Simulation summary

MoI2 (molybdenum diiodide) in Cmce by r²SCAN+D3 => local spin moment on Mo 0.00 μ_B
B2 YRh in Pm-3m, on the r2SCAN structure by RPA => binding energy per atom relative to free atoms 5.81 eV atom⁻¹
full-Heusler Co2TiGa by vdW-DF-cx => a-axis lattice constant 5.765 Å [lab value: a = 5.848 Å (298 K)]
Al (aluminum) by PBE0 => K0 84 GPa [lab value: bulk modulus = 75.5 GPa (293 K)]
α-FeP4 in P21/c by r²SCAN-L => a-axis lattice constant 4.637 Å, unit-cell edge length b 13.700 Å, unit-cell parameter c 7.021 Å, angle β between lattice vectors a and c 101.53 deg
bixbyite lutetium oxide by AM05 => a-axis lattice constant 10.361 Å [lab value: a = 10.391 Å]
SrGa2S4 (strontium thiogallate) in Fddd by DFT-LDA => ε∞ 5.72
chalcopyrite copper indium diselenide in I-42d by rev-vdW-DF2 => average volume per atom 25 A^3/atom [lab value: volume = 24.29 Å³/atom (diffraction)]
α-phosphorus sesquisulfide by RPBE (remark: it relaxed far from the starting structure) => average volume per atom 48 A^3/atom [lab value: volume = 24.29 Å³/atom (diffraction)]
Pd (palladium) by r²SCANh => net magnetization 0.5 μB/atom
Sr3Cu2Sc2O5S2 in I4/mmm by r²SCAN+rVV10 => average volume per atom 15 A^3/atom [lab value: volume = 15.42 Å³/atom (diffraction)]
cubic silicon hexaboride by DFT-LDA => a-axis lattice constant 4.082 Å [lab value: a = 4.13 Å (diffraction)]